ZrGeTe4 in Cmc21
functional: GGA-PBE
volume: 32.2 Å³/atom
measured: volume 29.04 Å³/atom (150 K, diffraction)

BiVLi2O6 in R3
functional: GGA-PBEsol
volume: 11.0 Å³/atom

InGa2AlAs4 in Cm
functional: SevenNet-l3i5 (machine-learned potential)
volume: 25.2 Å³/atom

ordered Sn0.5Ge0.25Si0.25O2 in I-4
functional: GGA-PBEsol
volume: 10.1 Å³/atom

Au3CdPb in P3m1
functional: GGA-PBEsol
volume: 21.5 Å³/atom

KCs5Cl6 in C2/m
functional: DFT-LDA
volume: 30.4 Å³/atom

Sn3SrBa2O9 in P-3m1
functional: r2SCAN meta-GGA
volume: 13.9 Å³/atom

wurtzite cadmium(II) sulfide
functional: rev-vdW-DF2
volume: 26.0 Å³/atom
measured: volume 25.12 Å³/atom (diffraction)

FeNi in C2/m
functional: GGA-PBEsol
volume: 10.8 Å³/atom
measured: FeNi (P4/mmm): volume 11.49 Å³/atom (diffraction)

ZrAl in P-6m2
functional: SevenNet-0 (machine-learned potential)
volume: 20.2 Å³/atom

CdHgSe2 in Pmn21
functional: GGA-PBE
volume: 30.2 Å³/atom

ordered Ba0.75Sr0.25 in Fm-3m
functional: PET-MAD-S 1.6 (machine-learned potential)
volume: 60.8 Å³/atom

LiNbO3-type zinc tin trioxide
functional: PET-MAD-S 1.6 (machine-learned potential)
volume: 11.3 Å³/atom

half-Heusler PtScSb in F-43m
functional: GGA-PBEsol
volume: 21.0 Å³/atom

thortveitite (scandium pyrosilicate) in C2/m
functional: SevenNet-l3i5 (machine-learned potential)
volume: 11.8 Å³/atom
measured: volume 11.47 Å³/atom (diffraction)

SrZrAg2Ga2 in Imm2
functional: GGA-PBE
volume: 22.2 Å³/atom

Cd3Mg3S3Te2Se in P31m
functional: SevenNet-l3i5 (machine-learned potential)
volume: 28.7 Å³/atom

ordered PtSi0.25Ge0.75 in I4mm
functional: r2SCAN meta-GGA
volume: 15.7 Å³/atom

ordered InSb0.75P0.25 in P-43m
functional: PBE+D3
volume: 33.4 Å³/atom

Y2CaTe4 in P2/m
functional: r2SCAN meta-GGA
volume: 35.0 Å³/atom

ordered W0.5Mo0.5Se0.5Te1.5 in P21/m
functional: r2SCAN+rVV10
volume: 24.7 Å³/atom

ordered Na0.25Li0.75TaO3 in R32
functional: SevenNet-0 (machine-learned potential)
volume: 11.3 Å³/atom

Hf4Zr3Al in P-6m2
functional: SevenNet-0 (machine-learned potential)
volume: 22.0 Å³/atom

Na2SeO4 in Fddd
functional: GGA-PBE
volume: 14.6 Å³/atom
measured: volume 13.94 Å³/atom (diffraction)

HfSSe in P3m1
functional: SevenNet-0+D3(BJ) (machine-learned potential)
volume: 22.5 Å³/atom

NaLi3I4 in Pm-3m
functional: GGA-PBE
volume: 29.6 Å³/atom

elemental mercury (Hg) in P6/mmm
functional: PET-OMat-S (machine-learned potential)
volume: 32.0 Å³/atom
measured: Hg (P21/c): volume 45.13 Å³/atom (diffraction)

Sn2Au2CuAg in Cmcm
functional: GGA-PBE
volume: 20.0 Å³/atom

ordered Hf0.5Ti0.5GeSi in F222
functional: PET-OMAD-S (machine-learned potential)
volume: 15.7 Å³/atom

ordered Hf0.5Zr0.5 in P-6m2
functional: GGA-PBE
volume: 23.0 Å³/atom

Ru2ThGe2 in I4/mmm
functional: r2SCAN meta-GGA
volume: 18.2 Å³/atom

RuCoAl2 in Fm-3m
functional: PET-OMat-S (machine-learned potential)
volume: 12.6 Å³/atom